Computed values

r²SCAN+D3(BJ) run on NbWZr2S8 in P3m1, at 0.5 GPa finished: lattice constant a = 3.394 Å, lattice constant c = 24.38 Å, density = 4.887 g/cm³, mean distance to the nearest neighbour = 2.502 Å, shortest distance from S to its first shell of neighbours = 2.460 Å, longest distance from S to its first shell of neighbours = 2.538 Å
DFT-HSE06 run on In1 N3 Sc1 Y1 in Imm2, -1.5% [001] uniaxial strain finished: theoretical smallest direct gap = 2.851 eV
r²SCAN+rVV10 run on Al1 Cr3 N2 in P63/mmc, lattice fixed to that of Ti3AlN2 finished: theoretical band gap = 0.00 eV
DFT-r2SCAN run on tetragonal U3Si, (100) in-plane biaxial strain of +1.2% finished: density of states within about 0.2 eV of the Fermi level = 1.893 states/eV per atom, energy relative to the unstrained cell = 5.173 meV/atom, mean in-plane stress, positive in tension = 3.539 GPa
DFT (LDA) run on Sc2MnNi in P4/mmm finished: density of states within about 0.2 eV of the Fermi level = 0.917 states/eV per atom, mean Fermi velocity = 2.653 10⁵ m/s, spin polarisation near the Fermi level = -60.25 %, largest spin moment on one atom = 1.172 μB
MS0 run on Al3 Co1 Ni1 in P3m1 finished: theoretical band gap = 0.00 eV
DFT-PBEsol run on Al5 As5 In1 Sb1 in Cm, -0.8% [010] uniaxial strain finished: energy relative to the unstrained cell = 0.474 meV/atom, uniaxial stress, positive in tension = -0.759 GPa
DFT-r2SCAN run on IrRhZnAl in P4222 finished: energy of formation = -0.76 eV per atom
DFT-PBEsol run on Al1 Ca1 Ir1 Ti1 in F-43m finished: bulk modulus = 132 GPa
DFT-HSE06 run on Li3 Sb2 Y1 in P-3m1 finished: density of states within about 0.2 eV of the Fermi level = 0.022 states/eV per atom
DFT-PBEsol run on C4 Ni1 S8 Ta8 in R-3m, (0001) in-plane biaxial strain of -0.5% finished: strain normal to the (0001) plane = 0.395 %
DFT-HSE06 run on α-TeO2 in P41212, +2% uniaxial strain along [001] finished: lattice constant a = 4.852 Å, lattice constant c = 7.840 Å, density = 5.743 g/cm³, mean distance to the nearest neighbour = 1.869 Å, shortest distance from O to its first shell of neighbours = 1.869 Å, longest distance from O to its first shell of neighbours = 2.110 Å [expt.: unstrained TeO2 (P41212): a = 4.812, c = 7.616 Å (diffraction); unstrained TeO2 (paratellurite, P41212): density = 5.9 g/cm³ (single crystal, 293 K)]
DFT-PBEsol run on Ni1 O3 Ti1 in R3 (remark: doubtful: the cell isn't fully relaxed) finished: energy of formation = -2.13 eV per atom [expt.: Ni1 O3 Ti1 (R-3): formation enthalpy = -1202.4 kJ/mol (298 K)]
DFT (LDA) run on orthorhombic antiperovskite Sr3SiO, [100]–[010] shear strain: +2.25% finished: theoretical band gap = 0.24 eV [expt.: unstrained Sr3SiO (Pnma): band gap = 0.84 eV (powder, diffuse reflectance)]
PBEsol+DMFT run on Co1 Cr1 P1 Pt4 in P4/mmm finished: largest lasting moment of a d shell in the paramagnet = 3.240 μB, largest instantaneous moment of a d shell = 3.549 μB
DFT-HSE06 run on B1 SnC finished: theoretical band gap = 0.00 eV
DFT-HSE06 run on S4 Se2 W2 Zr1 in P-3m1 (remark: doubtful: it includes the strain energy of another functional's geometry) finished: energy of formation = -0.75 eV per atom
rVV10 run on Mg1 O2 Sn1 in Imma finished: volume = 17.5 Å³ per atom
rVV10 run on C3H6N6O5 in P21/c, at 3 GPa finished: theoretical band gap = 1.66 eV
HSE06+D3 run on C4H5Cl3O3 in P-1, at 6 GPa finished: theoretical smallest direct gap = 6.113 eV, hole mass (harmonic mean over directions) = 2.564 m_e
rev-vdW-DF2 run on O1 S8 in Pca21 finished: hole mass (harmonic mean over directions) = 1.713 m_e
DFT-HSE06 run on Pt2 S3 Se3 V1 in Cm finished: net moment = 0.11 μB per atom
DFT-r2SCAN run on Ca1 Ga1 Pb1 Pt2 in P4/nmm, (001) in-plane biaxial strain of -1.6% finished: strain normal to the (001) plane = 2.135 %
r²SCAN+SOC run on Nb1 Pt1 S1 Te3 in P3m1 (remark: doubtful: it includes the strain energy of another functional's geometry) finished: energy of formation = -0.53 eV per atom